Formula & Symmetry & Case & Method & Remark & Magnetization M [μ_B/atom] & observed \\
\hline
GdCu2In & - & (110) film, about 9 Å thick, with Ti for the outermost Gd & HSE06 hybrid DFT & - & 1.1 & - \\
orthorhombic FeCuSb$_{2}$Te$_{2}$ & #26 & - & r2SCAN meta-GGA & not the ground state & 0.5 & - \\
cubic manganese antimonide MnSb$_{2}$ & #205 & (001) surface plane, 6.5 Å thick & HSE06 hybrid DFT & - & 1.1 & - \\
monoclinic Fe-Rh-Ni compound FeRh$_{4}$Ni & #6 & - & r2SCAN meta-GGA & - & 1.0 & - \\
L12 Ni$_{3}$Al & - & - & HSE06 hybrid DFT & - & 0.3 & net moment 0.0563 μB/atom (at a low temperature) \\
tetragonal Mn-Al compound MnAl$_{3}$ & #136 & - & DFT-LDA & - & 0.2 & - \\
Mn5Co2 & C2/c & (001) surface, 12.4 Å film & DFT (PBEsol) & doubtful & 0.1 & - \\
orthorhombic Fe-Pd-Cu compound Fe$_{2}$Pd$_{6}$Cu & #69 & (100) surface plane, 3.9 Å thick & HSE06 hybrid DFT & - & 1.0 & - \\
rhombohedral Co-Pd-Ni compound Co$_{3}$PdNi & #160 & (11$\bar{2}$0) surface plane, 8.9 Å thick & MGGAC & - & 1.4 & - \\
Fe4ZnGa & C2/m & (010) surface, 6.0 Å film & optB88-vdW & - & 1.6 & - \\
Hf2VS2Se4 & Cm & sheet, 2 layers & r2SCAN+D3(BJ) & - & 0.1 & - \\
Gadox (Gd$_{2}$O$_{2}$S) & - & (11$\bar{2}$0) surface plane, 7.6 Å thick & HSE03 & - & 2.8 & - \\
tetragonal Ni-Au compound NiAu & #129 & (001) surface plane, 6.9 Å thick & HSE06 hybrid DFT & - & 0.4 & - \\
tetragonal Fe-Pt-Ni compound Fe$_{2}$PtNi & #139 & - & r2SCAN+rVV10 & - & 1.8 & - \\
monoclinic Fe-Pt-Co-Ni compound Fe$_{2}$PtCo$_{5}$Ni & #8 & - & DFT (PBEsol) & - & 1.6 & - \\
monoclinic cobalt manganese sulfide CoMnS$_{3}$ & #11 & (010) surface plane, 8.2 Å thick & DFT (PBEsol) & doubtful & 0.2 & - \\